compound	space group	system	experiment	theory	remark	result
TaPbSe2	P-6m2	under uniaxial strain of -2% in the [11-20] direction	-	PBEsol	-	minimum optical phonon frequency ω_min at the Γ point (imaginary modes negative) 20.23 cm-1
Zn3O2S	Imm2	under 3 GPa pressure	-	LDA	doubtful	mh* (harmonic average over directions) 0.367 m_0
PbSnO2S	P4/mmm	-	-	SevenNet-0 (machine-learned potential)	-	minimum optical phonon frequency ω_min at the Γ point (imaginary modes negative) -136.5 cm-1
Si6GeC5	P31m	under uniaxial strain of +1.5% in the [11-20] direction	-	LAK	-	mh* (harmonic average over directions) 0.527 m_0
ZrMoTe4	P-6m2	+3% biaxial strain in the (0001) plane	-	rev-vdW-DF2	-	V/N 29 Å3/atom
CdZnW2O8	P2	-	-	PBEsol	-	electron band mass 1.64 m_0
Mn2ReCSn	P4/mmm	+1% biaxial strain in (001), no Poisson relaxation	-	PW91	-	net magnetization 0.6 μB/atom
InAlNSb	P-4m2	-	-	PBEsol	-	minimum optical phonon frequency ω_min at the Γ point (imaginary modes negative) 23.53 cm-1
YScN2	P4/mmm	-	-	HSE03	-	calculated direct gap Eg,dir 0.756 eV
MnFePtCo9	P3m1	-	-	PET-OMat-S (machine-learned potential)	-	V/N 12 Å3/atom
MoFeB2	Pmc2_1	+2% equibiaxial strain in (100)	-	PBE	-	calculated energy band gap 0.0 eV
LaY5O9	Cm	-	-	PBE	-	minimum first-shell coordination distance d_min of La 2.316 Å; longest La bond length in the first coordination shell 2.823 Å
FePtPd6	P4/mmm	-	-	SevenNet-l3i5 (machine-learned potential)	-	V/N 15 Å3/atom
La2NP	R-3m	-1% equibiaxial strain in (0001)	-	PET-OMAD-S (machine-learned potential)	-	V/N 22 Å3/atom
HfSe2	I4_1/amd	-	HfSe2 (CdI2-type layered hexagonal, P-3m1): band gap 1.22 eV (single crystal, 300 K, optical absorption)	HSE06@PBE	-	calculated energy band gap 1.0 eV
ZrCd3	Pm-3m	-	-	PET-OMat-S (machine-learned potential)	-	enthalpy of formation -0.1 eV per atom
Zr2CN	P4/mmm	-	-	PBE	without LO-TO splitting	top zone-centre optical mode 505 cm-1
SnGe5Se6	Pm	-	-	GLLB-SC	-	calculated direct gap Eg,dir 0.288 eV
Ni8GeSi7	Cm	+0.8% equibiaxial strain in (001)	-	r2SCAN	-	V/N 12 Å3/atom
SnGeSi2O8	P3m1	-	-	PET-OMat-S (machine-learned potential)	-	V/N 21 Å3/atom
Sn2GeSi	C2/m	+4.5% equibiaxial strain in (100)	-	GFN1-xTB (tight binding)	-	E_strain 39.88 meV per atom; mean in-plane stress (negative in compression) 4.995 GPa
Sr2HfSiO6	Fm-3m	-	-	r2SCAN+D3(BJ)-ATM	without LO-TO splitting	top zone-centre optical mode 870 cm-1
wurtzite InP	P63mc	-	-	vdW-DF-cx	-	stiffness matrix element C33 123.8 GPa; stiffness matrix element C44 24.35 GPa
In2AlAsSb2	Pm	-0.5% equibiaxial strain in (010)	-	PBE	-	V/N 32 Å3/atom
In3PAsSb	Imm2	-	-	r2SCAN	-	GH 27.16 GPa; VRH Young's modulus 69.75 GPa; Hill-averaged Poisson ratio 0.284; HV (empirical estimate) 4.101 GPa; longitudinal wave speed cL in a polycrystal 4.106 km s⁻¹; transverse sound velocity vt of the polycrystalline aggregate 2.255 km s⁻¹
ZrS2	P-3m1	-	-	PBE+D3(BJ)	-	mh* (harmonic average over directions) 0.625 m_0
Cr4Sn2CN	P-3m1	-	-	PET-OMat-S (machine-learned potential)	-	V/N 13 Å3/atom
BaTi3O6	P4/mmm	-	-	LDA	-	electronic DOS in a window of about ±0.2 eV centered on the Fermi energy 0.564 states/eV per atom; near-EF spin polarization 69.29 %; maximum atom-resolved spin moment 0.924 Bohr magnetons
MnRu2Co	Imm2	-	-	PBE	-	volumetric mass density 10.21 g/cm^3; avg. NN distance rNN 2.475 Å; unit-cell parameter a 2.924 Å; lattice parameter b 4.196 Å; c-axis lattice parameter 8.377 Å; mean Ru-site bond distance (CN = 8) 2.595 Å
Co2Cu7P3	P-3c1	-	-	PBE	-	unit-cell parameter a 6.606 Å; c-axis lattice parameter 7.961 Å
Mg4GeSiO8	P3m1	-	-	r2SCAN	-	V/N 11 Å3/atom
SiGe	Pmma	-0.5% equibiaxial strain in (001)	-	PBE	-	longest Si bond length in the first coordination shell 2.419 Å; out-of-plane strain ε⊥ for the (001) orientation 0.361 %